According to r2SCAN+U, Ra2MnB6O12 (No. 148) has a hole mass (in the ab plane) of 4.5 m_e and a hole mass (along c) of 18 m_e.

According to r2SCAN meta-GGA, Mg2CrH6 (Fm-3m) has a magnetisation of 0.32 T and a spin polarisation at Fermi level of -100 %.

According to r2SCAN+rVV10, AgIn2AsS2 (No. 119) has an electron effective mass of 0.07 electron masses.

At the r2SCAN+rVV10 level, LaSBr (P21/c) shows an energy above hull of 0.0 meV/atom, a cohesive energy of 5.37 eV/atom and a density of 4.72 g/cm³. As measured, LaSBr (CeSI type, orthorhombic, Pbca) has a density of 4.72 g/cm³ (X-ray density).

At the r2SCAN meta-GGA level, Ag4TeS4 (No. 87) shows a plasma frequency of 2.60 eV, a rms Fermi velocity of 3.25 ×10⁵ m/s, a resistivity times mean free path of 26.5 ×10⁻¹⁶ Ω m², a lowest plasma frequency of 2.18 eV, a highest plasma frequency of 3.28 eV and a resistivity times mean free path along best axis of 18.0 ×10⁻¹⁶ Ω m².

According to r2SCAN+rVV10, Ta2NbS6 (C2/m) has a permittivity at 633 nm (ε1) of -2.2 and a permittivity at 633 nm (ε2) of 12.

At the r2SCAN meta-GGA level, CaNiAl (Pbcm) shows a formation energy of -0.38 eV per atom.

According to r2SCAN+rVV10, As4Te3 (R-3m) has a volume of 25.7 Å³ per atom.

At the r2SCAN meta-GGA level, Lu2TiO5 (No. 62) shows a volume of 12.3 Å³ per atom.

According to r2SCAN meta-GGA, Ti2Ta2NbC5 (No. 160) has an elastic constant (C11) of 585 GPa, an elastic constant (C12) of 150 GPa, an elastic constant (C13) of 170 GPa, an elastic constant (C33) of 552 GPa, an elastic constant (C44) of 227 GPa and an elastic constant (C14) of 24.0 GPa.

According to HSE06 hybrid DFT, Ag3O2(CO3)2 (No. 14) has a theoretical least direct gap of 1.22 eV.

At the HSE06 hybrid DFT level, GeSb4S7 (No. 11) shows a theoretical least direct gap of 1.75 eV, a theoretical band gap with spin-orbit coupling of 1.59 eV and a theoretical least direct gap with spin-orbit coupling of 1.71 eV.

According to r2SCAN meta-GGA, Sr2PtScO6 (No. 12) has a resistivity times mean free path along worst axis of 32.0 ×10⁻¹⁶ Ω m² and a spin polarisation of current of -99 %.

According to r2SCAN meta-GGA, TiCu2 (No. 63) (remark: metallic, and in good metals electrons carry most of the heat) has a bulk over shear modulus of 2.78, a longitudinal sound speed of 5.50 km/s, a transverse sound speed of 2.71 km/s, a mean sound speed of 3.04 km/s, a Debye temperature of 384 K and a minimum lattice thermal conductivity of 1.1 W/(m K).

At the r2SCAN meta-GGA level, antiferroelectric orthorhombic lead hafnate shows a distance to the next valence band of 0.00 eV.

At the r2SCAN meta-GGA level, AuTeO4 (No. 14) shows a nearest neighbours (Te–O) of 1.94 Å and a nearest neighbours (Au–O) of 2.09 Å.

According to r2SCAN meta-GGA, calcium tungsten oxide (No. 14) has a volume of 12.9 Å³ per atom. As measured, CaWO4 (I41/a) has a volume of 13.04 Å³/atom (298 K, diffraction).

At the r2SCAN+rVV10 shifted to the HSE06 gap level, K2ZrI2Br4 (No. 12) shows a refractive index at 589 nm (at 15° from c) of 2.04, a refractive index at 589 nm (along b) of 2.05 and a refractive index at 589 nm (at 49° from a) of 2.17.

At the r2SCAN+rVV10 level, CsIn2Br4 (C2) shows a mean Bader charge (Cs) of 0.84 e, a mean Bader charge (In) of 0.89 e and a mean Bader charge (Br) of -0.66 e.

According to r2SCAN+rVV10, C5H5AgN2O2 (P21/c) has a bulk over shear modulus of 2.67, a longitudinal sound speed of 4.08 km/s, a transverse sound speed of 2.04 km/s, a mean sound speed of 2.29 km/s, a Debye temperature of 322 K and a minimum lattice thermal conductivity of 1.0 W/(m K).

At the r2SCAN meta-GGA level, BaLaZn2Ge2 (No. 164) shows a volume of 25.3 Å³ per atom.

At the r2SCAN meta-GGA level, AgAuF6 (No. 149) shows a hole mass (in the ab plane) of 3.6 m_e and a hole mass (along c) of 0.81 m_e.

According to r2SCAN meta-GGA, La4AuGa3 (Pmm2) has a permittivity at 633 nm (ε1) of -1.2 and a permittivity at 633 nm (ε2) of 20.

According to r2SCAN meta-GGA, Pd3Pt2Al (No. 65) has a field gradient Vzz (Al) of -0.52 ×10²¹ V/m², a field gradient's asymmetry (Al) of 0.88, a quadrupole coupling size (Al) of 1.84 MHz and a highest NQR line (Al) of 0.497 MHz.